AgAl (space group P-6m2), +1.6% uniaxial strain along [0001] / DFT-PBE (remark: without LO-TO splitting) / top zone-centre optical mode 238 1/cm
Li2MgI4 (space group P-42m) / DFT-PBE (remark: without LO-TO splitting) / top zone-centre optical mode 295 1/cm
Ti2GeO6 (space group C222, no. 21), on the lattice of Ti2SnO6 / DFT-PBE (remark: without LO-TO splitting) / top zone-centre optical mode 853 1/cm
PtNi3Ge4 (space group Pm, no. 6) / PET-OMat-S (machine-learned potential) (remark: without LO-TO splitting) / top zone-centre optical mode 266 1/cm
CuAu-type In0.5Ga0.5As, at 1.5 GPa / DFT (LDA) (remark: without LO-TO splitting) / top zone-centre optical mode 253 1/cm
W2MoO9 (space group Cmmm) / PET-OMAD-S (machine-learned potential) (remark: without LO-TO splitting) / top zone-centre optical mode 948 1/cm
Ni3Au2Cd3 (space group Pmmm, no. 47), +0.8% biaxial strain in the (001) plane / PET-OMAD-S (machine-learned potential) (remark: without LO-TO splitting) / top zone-centre optical mode 204 1/cm
Ce2SnSiO8 (space group I-4m2, no. 119), +2% biaxial strain in the (110) plane / SevenNet-0 (machine-learned potential) (remark: without LO-TO splitting) / top zone-centre optical mode 801 1/cm
Ga4P3Sb (space group Amm2) / GFN1-xTB (tight binding) (remark: without LO-TO splitting) / top zone-centre optical mode 310 1/cm
hexagonal potassium antimonide, -1% biaxial strain in the (0001) plane / DFT-PBEsol (remark: without LO-TO splitting) / top zone-centre optical mode 138 1/cm
In2GaAlO4 (space group P-3m1, no. 164) / DFT-PBEsol (remark: without LO-TO splitting) / top zone-centre optical mode 702 1/cm
tantalum arsenide (space group I41md, no. 109) / rev-vdW-DF2 (remark: without LO-TO splitting) / top zone-centre optical mode 254 1/cm [experimental value: highest zone-centre phonon 260.9 cm⁻¹ (non-centrosymmetric body-centred tetragonal, single crystal, 300 K, polarized Raman scattering)]